compound & symmetry & system & method & remark & result & experimental value \\
\hline
ScAuAg & I4mm & +1% uniaxial strain along [110] & PET-MAD-S 1.6 (machine-learned potential) & - & strain energy 0.952 meV per atom; uniaxial stress (+ tensile, − compressive) 1.626 GPa & - \\
ZnO & P63mc & - & r2SCAN & without LO-TO splitting & ω$_{max}$(Γ) 559 cm^-1 & - \\
LiBiTi$_2$O$_6$ & No. 25 & - & HSE06 & - & cell volume per atom 13.2 Å^3/atom & - \\
ScAl$_5$N$_6$ & No. 156 & - & LDA & - & calculated E$_g$^dir 2.907 eV & - \\
ScAgW$_2$O$_8$ & No. 119 & at 7.5 gigapascals & LDA & doubtful & mean clamped-ion dielectric constant 4.820; orientationally averaged refractive index in the long-wavelength limit 2.195 & - \\
YTeBr & P4/nmm & - & PBEsol & doubtful: two programs disagree under PBEsol & c-axis lattice thermal conductivity at room temperature 1.802 W/(m·K) & - \\
SrCaLi2P2 & P-3m1 & - & PET-OMAD-S (machine-learned potential) & - & compression modulus 47 GPa & - \\
AgCuSc$_2$Se$_4$ & No. 121 & -0.75% [001] uniaxial strain & r2SCAN & - & lowest optical phonon frequency at Γ (imaginary shown as negative) 26.16 cm^-1; mean clamped-ion dielectric constant 7.211; orientationally averaged refractive index in the long-wavelength limit 2.685 & - \\
AlB$_3$As$_4$ & No. 160 & at 8 gigapascals & r2SCAN & - & cell volume per atom 14.9 Å^3/atom & - \\
PtSi$_4$C$_4$Sn & No. 156 & - & PET-OMat-S (machine-learned potential) & without LO-TO splitting & ω$_{max}$(Γ) 874 cm^-1 & - \\
Sr2InSbO6 & C2/m & - & r2SCAN & - & cell volume per atom 13.4 Å^3/atom & - \\
CaRuRhAs$_2$ & No. 119 & - & PBEsol & - & compression modulus 101 GPa & - \\
LaNbS$_4$ & No. 15 & - & HSE06 & - & calculated band gap 0.99 eV & - \\
Cd$_3$HgSeTe$_3$ & No. 160 & - & PBEsol & - & cell volume per atom 32.7 Å^3/atom & - \\
CuBiW$_2$O$_8$ & No. 1 & (001) in-plane biaxial strain of +1% & PBEsol & - & lowest optical phonon frequency at Γ (imaginary shown as negative) 29.32 cm^-1; mean clamped-ion dielectric constant 6.635; orientationally averaged refractive index in the long-wavelength limit 2.576 & - \\
scheelite-type LuVO$_4$ & No. 88 & (110) in-plane biaxial strain of -0.5% & r2SCAN & without LO-TO splitting & ω$_{max}$(Γ) 846 cm^-1 & unstrained LuVO4 (I41/a): highest zone-centre phonon 830 cm⁻¹ (Raman) \\
HfNb2Mo3 & Amm2 & on the lattice of TiNb2Mo3 & r2SCAN & - & intrinsic resistivity at 300 K 12.9 micro-ohm cm & - \\
InGa$_5$PAs$_5$ & No. 25 & - & r2SCAN & - & E$_{form}$ -0.44 eV atom⁻¹ & - \\
chalcopyrite CuAlS2 & I-42d & at 8 GPa & PET-MAD-S 1.6 (machine-learned potential) & - & cell volume per atom 17.0 Å^3/atom & CuAlS2 (I-42d) at ambient pressure: volume 18.38 Å³/atom (diffraction) \\
BaMnP & No. 129 & - & PBEsol & - & unit-cell parameter a 3.770 angstrom; lattice parameter c 10.18 angstrom; mass density 5.125 g/cm^3; ⟨d$_{NN}$⟩ 2.566 angstrom & - \\
V2TaC2 & C2/c & - & HSE06 & - & E$_{form}$ -0.65 eV atom⁻¹ & - \\
CaBrF & No. 216 & - & RPA@r2SCAN & doubtful: the cell and its end members may not have kept one structure & mixing enthalpy with respect to Fm$\bar{3}$m CaF$_2$ and Fm$\bar{3}$m CaBr$_2$ 337.7 meV per atom & - \\
Ca$_8$CdPd$_3$ & No. 89 & - & PBEsol & - & electronic DOS in a window of about ±0.4 eV centered on the Fermi energy 0.699 states/eV per atom; polycrystalline shear modulus in the Voigt-Reuss-Hill approximation 16.74 GPa; VRH Young's modulus 43.76 GPa; elastic tensor component C$_{11}$ 65.50 GPa; elastic tensor component C$_{12}$ 29.39 GPa; elastic tensor component C$_{13}$ 22.73 GPa & - \\
Au$_3$TaSeTe$_3$ & No. 160 & - & LDA & - & average electron effective mass 0.37 m_e & - \\
SrLaAgIn & No. 216 & - & WC & - & E$_{form}$ -0.36 eV atom⁻¹ & - \\
wurtzite BAs & P63mc & - & HSE06 & - & cell volume per atom 13.6 Å^3/atom & BAs (F-43m): volume 13.63 Å³/atom (diffraction) \\
Ga2B2As3Sb & Cm & - & HSE06 & - & cell volume per atom 19.0 Å^3/atom & - \\
Hf$_3$Te & No. 221 & - & r2SCAN & - & electronic DOS in a window of about ±0.2 eV centered on the Fermi energy 0.915 states/eV per atom; average electron speed at the Fermi level 3.769 10⁵ m/s; direction-averaged ω$_p$ 4.670 eV; ⟨ρλ⟩ (orientational average) 11.29 10⁻¹⁶ Ω m² & - \\
MoNiCu2 & P4mm & - & r2SCAN & without LO-TO splitting & ω$_{max}$(Γ) 273 cm^-1 & - \\
V2Rh & Fd-3m & on the lattice of Fe2Rh & PET-OMat-S (machine-learned potential) & - & lowest optical phonon frequency at Γ (imaginary shown as negative) 160.7 cm^-1 & - \\
C15 Laves phase TaV$_2$ & - & (111) in-plane biaxial strain of -0.8% & HSE06 & - & electronic DOS in a window of about ±0.2 eV centered on the Fermi energy 1.160 states/eV per atom; strain energy -0.015 meV per atom; mean in-plane normal stress in the tension-positive convention -0.840 GPa & - \\
Zn$_4$SSe$_2$Te & No. 25 & +1.2% shear deformation between [100] and [010] & HSE06 & - & ⟨d$_{NN}$⟩ 2.463 angstrom; distance from tellurium to the closest atom in its first coordination shell 2.609 angstrom; largest Te–ligand distance in the first coordination shell 2.611 angstrom & - \\